Calculated properties

| Compound | Symmetry | Functional | Result | measured |
|---|---|---|---|---|
| B2 RuHf | Pm-3m | LDA | cell volume per atom 16 Å³/atom | volume 16.77 Å³/atom (diffraction) |
| monoclinic CdSnSi2O6 | C2/c | PBEsol | hole eff. mass (directional harmonic avg.) 1.256 m₀ | - |